DFT results

According to SCAN+rVV10, Au substituting for Hg in CdHgS2 (space group R-3m) (1 in 7) (remark: doubtful) has a net magnetic moment of the simulation cell (spin only) of 0.334 μB and a max. atomic spin moment m_s of 0.042 μB. According to r²SCAN, Sb_Se (next to 2 Ba, 1 Ca and 3 Sr) in CaSr2BaSe4 (space group #10) (1-in-16 replacement) has an energy of substitution of 3.64 eV. At the PET-MAD-S 1.6+D3(BJ) (machine-learned potential) level, the (001) facet of Cs3H2F (space group #71) (thickness t = 19.6 Å) shows a surface energy of 0.31 J/m2. At the LDA level, the (111) facet of Fe3As (space group #221) (thickness t = 6.2 Å) shows a net magnetic moment μ of 1.45 μB/atom. At the HSE level, a neutral Al vacancy in CuAlSe2 (space group P42/m) (32-atom cell) shows a theoretical E_gap (HOMO-LUMO) of 0.000 eV. At the LDA level, Hf4Ti3N7 (space group R3m) shows a density of states within about 0.4 eV of the Fermi energy of 0.356 states/eV per atom. According to GGA-PBEsol, Ni2PtZr2 (space group #127) has a density of states within about 0.4 eV of the Fermi energy of 0.678 states/eV per atom. According to PET-OMat-S (machine-learned potential), Er2RuAu3Sn2 (space group P-4m2) has an incompressibility of 80 GPa. At the r²SCAN level, neutral V_Ta (13-fold site) in Ta5Sb4 (space group #87) (27-atom simulation cell, Sb-rich chemical potentials) shows a formation energy of 1.43 eV. At the vdW-DF2 level, a (100) slab of Ni4Co4Mn (thickness t ≈ 11 Å (ordered-cell indices), Pt substitution at the outermost Ni sites) shows a density of states within about 0.2 eV of the Fermi energy of 1.398 states/eV per atom, a degree of spin polarisation around E_F of -33.55 % and a max. atomic spin moment m_s of 2.900 μB. At the r²SCAN level, In_Ge (site 1 of 3) in Sn3Ge3Si10 (space group #8) (1-in-6 replacement) shows a unit cell dimension a of 15.10 Å, a cell length b of 3.975 Å, a lattice parameter c of 14.00 Å, an average distance from the dopant site to its 4 nearest neighbors of 2.638 Å and a per-atom volume change ΔV/V_0 of 1.253 %. According to HSE, a (001) slab of NbTa10 (slab thickness ca. 7 Å, Miller indices {510} in the underlying cubic lattice, W substitution at the outermost Ta positions) has a theoretical energy band gap of 0.00 eV. At the GGA-PBEsol level, A15 triniobium tin shows a mean atomic volume of 18.1 Å³ per atom. In experiments on it, the volume is 18.64 Å³/atom (diffraction). According to MACE-MPA-0 (machine-learned potential), neutral Ni_Cu in InCu2Ni (space group #123) (32 atoms per supercell, pure elements as reference) has a formation energy of -0.09 eV. According to GGA-PBEsol, Ga_Pb in PbCaSr (space group #62) (1-in-8 replacement) (remark: doubtful: the moment doesn't fit the electron count, so bands are partly filled on this k-mesh) has a net magnetic moment of the simulation cell (spin only) of 0.778 μB and a max. atomic spin moment m_s of 0.175 μB. At the r²SCAN level, the (10-10) surface of AuCoS2 (space group R-3m) (9.6 Å film) shows a work function Φ of 5.38 eV. According to r²SCAN, hexagonal diamond Si (space group P63/mmc) has a unit cell dimension a of 3.832 Å and a lattice parameter c of 6.342 Å. Experimentally, it has a = 3.8, c = 6.28 Å (δ, hP4, metastable, decompressed from β-Si). At the r²SCAN+D3(BJ) level, Al2InSe3 (space group #12) shows an average electron effective mass of 0.36 mₑ. According to r²SCAN, Ti substituting for Ta in TaNi9Sb2 (space group P4/mmm) (1 in 4) has a density of states within about 0.4 eV of the Fermi energy of 0.626 states/eV per atom. At the GGA-PBEsol level, Sb_P in Na2FrP (space group #59) (1-in-8 replacement) shows a theoretical E_gap (HOMO-LUMO) of 0.038 eV. At the HSE level, Sn4Ir4Ti4Li3Na (space group #215) shows a median of the energy distribution of optical transitions of 4.151 eV and a mixing energy relative to LiTiIrSn and NaTiIrSn in the F-43m structure of 7.138 meV per atom. At the HSE level, neutral V_Pt in PtRh (space group #129) (32-atom simulation cell, Rh-rich chemical potentials) (remark: doubtful: it includes the strain energy of another functional's geometry) shows a formation energy of 1.45 eV. At the r²SCAN level, As_N in pyrite-type GeN2 (space group #205) (with 12.5% arsenic) shows a theoretical max. energy gap near E_F of 1.101 eV and a theoretical E_gap (HOMO-LUMO) of 1.101 eV. According to r²SCAN, Sc_Ca in GaCaSrSi (space group #38) (1-in-7 replacement) has a density of states within about 0.4 eV of the Fermi energy of 0.351 states/eV per atom. According to HSE, the (100) facet of InKTe2 (space group #140) (thickness t = 4.3 Å) has an average nearest-neighbor distance of 3.022 Å, a z_max − z_min of the slab's atomic positions of 2.815 Å and a minimum distance between any two atoms of 2.824 Å. According to MS1, the (110) surface of Ti5S4 (space group I4/m) (13.2 Å film) has a work function Φ of 3.39 eV. According to r²SCAN, the (110) facet of Zn4PtLa5 (space group #123) (thickness t = 10.4 Å) has a density of states within about 0.2 eV of the Fermi energy of 0.798 states/eV per atom. According to GGA-PBEsol, a (110) slab of Na2KP (thickness t ≈ 8 Å (ordered-cell indices), Li substitution at the outermost Na sites) has an ionisation energy of 3.23 eV. At the GGA-PBEsol level, Bi2GaZr3TaHf2 (space group #38) shows a ΔE_f of -0.37 eV per atom. According to r²SCAN, MgCa2O3 (space group #71) has a mean atomic volume of 12.3 Å³ per atom. According to HSE06+D3(BJ), Mo3W2S4Se6 (space group #8) has a theoretical energy band gap of 1.41 eV. According to r²SCAN+D3(BJ), the (001) facet of CuAu8 (space group #139) (thickness t = 7.9 Å) (remark: doubtful: it includes the strain energy of another functional's geometry) has a surface energy of 1.53 J/m2.